With rev-vdW-DF2, we obtain for rhombohedral BiFeO₃ (remark: in its own antiferromagnetic order) a magnetic moment of 0.00 μB per atom. In experiments on BiFeO3 (perovskite), the saturation moment per atom is 0.01 μB (in a saturating field, 5 K, weak ferromagnetism of canted antiferromagnet, epitaxial film, SQUID magnetometry).

Calculations on Ba₂In₂Se₅ [Pbca, no. 61] with PBE0 yield a theoretical least direct gap of 3.03 eV.

Calculations on YVO₄ [I4₁/amd, no. 141] with PBEsol (remark: of the electrons alone, at long wavelengths) yield a refractive index of 2.07 and a birefringence of 0.210. Experiment gives it a refractive index of 2.1 (tetragonal, single crystal, average index) and a size of the birefringence of 0.2268 (single crystal, at 589 nm, positive uniaxial).

Calculations on MnGa₄ [Im3̄m, no. 229] with r²SCAN+D4 yield a spin moment of Mn of 1.84 μB. Experiment gives it an ordered moment of 0.8 μB (for Mn, at 1.5 K, by neutron powder diffraction, on a polycrystal).

Calculations on zvyagintsevite (Pd₃Pb) with AM05 yield a volume of 16.4 Å³ per atom. Experimentally, it has a volume of 16.16 Å³/atom (diffraction).

Calculations on full-Heusler Co₂FeSi with optB88-vdW yield a volume of 11.1 Å³ per atom.

Calculations on B27-TiB with rev-vdW-DF2 yield a volume of 10.5 Å³ per atom. Experiment gives it a volume of 10.67 Å³/atom (diffraction).

With r2SCAN, we obtain for Mn3Ta2O8 [I41/a] a theoretical least direct gap of 2.29 eV.

With AM05, we obtain for HgCr2S4 [Fd-3m] a lattice constant a of 10.178 Å. In experiments on it, a = 10.273 Å (spinel, 298 K).

With PBE+U, we obtain for brownmillerite Ca₂Fe₂O₅ an elastic constant C33 of 198 GPa, an elastic constant C44 of 61.3 GPa and an elastic constant C66 of 58.5 GPa.

Calculations on Bi₂Ge₃O₉ [P6₃/m, no. 176] with PBEsol yield an isotropic shear modulus of 32.1 GPa, an isotropic Young's modulus of 78.7 GPa, an isotropic Poisson's ratio of 0.228, an elastic constant C11 of 104 GPa, an elastic constant C12 of 20.0 GPa and an elastic constant C13 of 28.7 GPa.

With optB86b-vdW, we obtain for orthorhombic CoP a lattice constant a of 5.052 Å, a lattice constant b of 3.260 Å and a lattice constant c of 5.518 Å. Measurements on it find a = 5.076, b = 3.281, c = 5.599 Å (diffraction, on the paper's own axes).

With HSEsol, we obtain for C14 ScFe₂ a formation energy of -0.07 eV per atom.

With BEEF-vdW, we obtain for Cd4As2I3 [Pa-3] a volume of 33.6 Å³ per atom. As measured, it has a volume of 30.46 Å³/atom (diffraction).

With PBEsol, we obtain for zinc-blende InSb [F-43m] a volume of 34.6 Å³ per atom. Measurements on it find a volume of 33.98 Å³/atom (diffraction).

With HSE06, corrected for spin-orbit coupling, we obtain for RhPb [P6/mmm] a formation energy of -0.26 eV per atom. In the lab, it shows a formation enthalpy of -33 kJ/mol (high-temperature direct synthesis calorimetry).

With PBE, we obtain for dhcp La a spin moment of La of 0.00 μB.

With rev-vdW-DF2, we obtain for rock-salt YbS (remark: the same as without the splitting, since it is a metal in rev-vdW-DF2) a highest phonon at Γ with LO-TO splitting of 230 cm⁻¹. Measurements on it find a zone-centre LO phonon of 272 cm⁻¹ (300 K).

Calculations on C14 Laves phase TaFe₂ with revPBE yield a spin moment of Ta of 0.13 μB and a spin moment of Fe of 1.68 μB.

With RPBE, we obtain for (NH₄)₆Sb₄(SO₄)₃F₁₂ [P3, no. 143] (remark: it relaxed far from the starting structure) a volume of 12.8 Å³ per atom.

Calculations on cubic La2O3 [Ia-3] with PET-OMATPES (a learned potential that was trained on r²SCAN), at its own relaxed structure and not DFT's yield a formation energy of -3.71 eV per atom. Measurements on La2O3 (A-type hexagonal, P-3m1) find a formation enthalpy of -1793.7 kJ/mol.

Calculations on CaTe₂O₅ [P2₁/c, no. 14] with PBE+D3 yield an electronic permittivity of 3.93.

Calculations on polydymite (Ni₃S₄) with PBEsol yield a formation energy of -0.47 eV per atom. As measured, Ni3S4 (Fd-3m) has a formation enthalpy of -301.2 kJ/mol, or -0.446 eV/atom (298 K).

Calculations on hexagonal Ce₂O₃ (DFT+U geometry obtained with the r2SCAN functional) with TASK yield a theoretical band gap of 0.56 eV. In the lab, it shows a band gap of 2.4 eV (optical measurement).

Calculations on A15 Ti3Ir [Pm-3n] with optB88-vdW yield a lattice constant a of 4.998 Å. As measured, it has a = 5.012 Å (experimental value quoted from ICSD 641115).

Calculations on Ti₅Ge₃ [P6₃/mcm, no. 193] with PBEsol yield a formation energy of -0.77 eV per atom. In the lab, Ti5Ge3 (P63/mcm) shows a formation enthalpy of -558 kJ/mol (give or take 0.052, by the third law with an estimated entropy, at 298 K, by Knudsen effusion mass spectrometry).

Calculations on KH3Se2O6 [Pbcn] (on the r2SCAN+rVV10 structure) with evGW0 yield a theoretical least direct gap of 7.97 eV. As measured, KH3Se2O6 (Pbcn) has an optical gap of 4.9 eV (single crystal, 298 K, approximate value, optical absorption edge).

Calculations on Bi2Ga4O9 [Pbam] with MS2 yield an isotropic shear modulus of 52.6 GPa, an isotropic Young's modulus of 133 GPa, an isotropic Poisson's ratio of 0.269, an elastic constant C11 of 130 GPa, an elastic constant C12 of 70.6 GPa and an elastic constant C13 of 57.4 GPa.

With OFR2, we obtain for 2H-MoSe₂ a formation energy of -0.73 eV per atom. In the lab, it shows a formation enthalpy of -234.4 kJ/mol (298 K, fluorine combustion calorimetry).

Calculations on C15 YIr₂ [Fd3̄m, no. 227] with r2SCAN yield a formation energy of -0.88 eV per atom. Experimentally, it has a formation enthalpy of -178.2 kJ/mol (powder, direct synthesis calorimetry at 1473 K).

With B3LYP, we obtain for Na₆Si₃OS₈ [P2₁/c, no. 14] (structure relaxed at the r²SCAN level) a theoretical least direct gap of 5.03 eV.

With PBEsol, we obtain for MgCr₂O₄ [Fd3̄m, no. 227] a formation energy of -2.25 eV per atom. When MgCr2O4 (Fd-3m) is measured, the formation enthalpy is -1778 kJ/mol (298 K).